RbI3 (Pnma): calculated and measured properties

Formation energy. Calculations give -0.943 eV/atom with PET-OMat-S (machine-learned potential), -0.954 eV/atom with HSE06, -1.09 eV/atom with r²SCAN, -1.025 eV/atom with PBEsol and -0.905 eV/atom with r²SCAN+rVV10. In the lab it is -346.4 kJ/mol, or -0.8976 eV/atom (formation enthalpy, 298.15 K, National Bureau of Standards evaluation of solid-state cell and decomposition-pressure data).